NaSrBi, (10-10)-cut slab, ~7 Å thick, indexed on the ordered crystal's axes, outermost Sr replaced by Ca / r2SCAN / electron affinity 3.03 eV
orthorhombic K7TaAs4 (Pmn21, #31), neutral vacant potassium site (9-fold site), 24 atoms/cell / HSE12 (remark: doubtful: the k-mesh, or the interpolation on it, may be too coarse) / computed widest gap near the Fermi level 1.339 eV [observed: undoped K7TaAs4 (Pmn21): band gap 1.8 eV]
trigonal Sr2NiCu3Si2 (P3m1, #156) / r²SCAN+rVV10 / density of states within about 0.4 eV of the Fermi level 0.388 states/eV per atom
tetragonal BaMgCu(100) slab (P4/nmm, #129), 4.3 Å thick / PBEsol / surface energy 0.63 J/m2
TeAsCl (P3m1), sheet, 2 layers / LDA / electron effective mass 0.20 m_e
hexagonal Co3Si (P63/mmc, #194), magnesium-on-cobalt substitution, 1 in every 18 substituted / HSE06 / density of states within about 0.4 eV of the Fermi level 0.385 states/eV per atom
monoclinic Sc3Ag3Te2Se4 (C2/m, #12) / HSE06 (remark: doubtful: it includes the strain energy of another functional's geometry) / energy of mixing from ScAgTe2 and ScAgSe2 in the P-3m1 structure 6.285 meV/atom
cubic IrPdCuGa(110) slab (F-43m, #216), 10.6 Å thick / BEEF-vdW / work function 5.11 eV
monoclinic Fr2Zn2Te3 (C2/m, #12) / r²SCAN+D3(BJ) / volume 37.9 Å³/atom
tetragonal In2Al5Sb7 (I-4m2, #119), neutral vacant indium site, 28 atoms/cell / r²SCAN+D3(BJ) (remark: doubtful: the moment doesn't fit the electron count, so bands are partly filled on this k-mesh) / net spin moment of the cell 0.898 μB / largest spin moment on one atom 0.096 μB
trigonal Mg3TiZn8 (P3m1, #156), tin-on-magnesium substitution (next to 4 Mg and 12 Zn), 1 in every 9 substituted / PET-MAD-S 1.6 (machine-learned potential) / substitution energy 0.70 eV
CuNiO2 (C2/m), (100) surface, 4.8 Å film / r2SCAN (remark: doubtful) / largest spin moment on one atom 1.533 μB / density of states within about 0.2 eV of the Fermi level 0.332 states/eV per atom / spin polarisation near the Fermi level -33.36 %
CaZnTeO5 (C2/c), (010) surface, 9.2 Å film / HSE06 / mean distance to the nearest neighbour 1.914 Å / distance between the film's outermost nuclei 8.036 Å / shortest distance between two atoms 1.749 Å
orthorhombic ordered NbW0.5Mo1.5(010) slab (Cmmm, #65), 20.2 Å thick / vdW-DF3-opt2 (remark: doubtful) / density of states within about 0.2 eV of the Fermi level 0.621 states/eV per atom
MnP-type palladium monogermanide(110) slab, 7.6 Å thick / SOGGA / work function 4.44 eV
Cu4P3Se4 (P-1), S substituting for P (site 2 of 3), 1 in 12 / r2SCAN / lattice constant a 6.412 Å / lattice constant b 7.057 Å / lattice constant c 10.82 Å / mean distance from the doped site to its 4 nearest neighbours 2.396 Å / change in volume per atom 0.549 %